Simulation summary

Compound & Symmetry & Functional & Atomic volume [Å³ per atom] & observed \\
\hline
Au1 Ge1 La1 Zn2 & I4mm & AM05 & 19.6 & - \\
Ba1 In5 Pt1 & P4/mmm & HSE06 & 26.3 & - \\
Al1 As2 In3 P2 & C2 & vdW-DF3-opt1 & 25.4 & - \\
Cu1 Ga1 La1 Mg1 & F$\bar{4}$3m & rVV10 & 22.0 & - \\
YLuInO2 & I4mm & MACE-MPA-0 (machine-learned potential) & 20.4 & - \\
Co1 Sn2 & I4/mcm & SCAN+rVV10 & 17.7 & volume 18.42 Å³/atom (diffraction) \\
CaAg2 & C2/m & HSE06 & 23.9 & CaAg2 (Imma): volume 23.05 Å³/atom (diffraction) \\
Cd2 O1 Se1 & Pnma & r2SCAN & 20.3 & - \\